BaSe3 (P-421m): theory against experiment

Direct gap. Calculations give 2.41 eV with HISS, 1.62 eV with sX-LDA, 1.10 eV with optB88-vdW, 1.99 eV with HSE06, 1.67 eV with mBJ, 1.97 eV with GW (G0W0 from PBE), 1.02 eV with PBEsol, 0.95 eV with LDA, 2.37 eV with GW (G0W0 from r2SCAN), 2.60 eV with PBE0, 0.99 eV with PBEsol+D3, 1.40 eV with r2SCAN, 1.07 eV with PBE and 0.94 eV with PBEsol+D3(BJ). Experiment gives 1.7 eV (smallest direct gap, powder, optical absorption edge).